Computed values

When MgTiO3 (R-3) is measured, the density is 3.85 g/cm³ and a = 5.054, c = 13.898 Å (ilmenite, ceramic, hexagonal setting, X-ray diffraction). We ran GGA-PBE on geikielite (MgTiO3) (space group R-3) and found that its mass density is 3.803 g/cm3, its average nearest-neighbor distance ⟨dNN⟩ is 1.911 Å, its cell parameter a is 5.092 Å, its c is 14.02 Å and its average distance d_avg from Mg to the 6 nearest atoms is 2.121 Å.

When In2GaB3N6 (space group P-6) is calculated with rev-vdW-DF2, the mass density is 4.322 g/cm3, the average nearest-neighbor distance ⟨dNN⟩ is 1.605 Å, the cell parameter a is 5.128 Å, the c is 7.015 Å, the average distance d_avg from B to the 3 nearest atoms is 1.501 Å and the average distance d_avg from Ga to the 3 nearest atoms is 1.779 Å.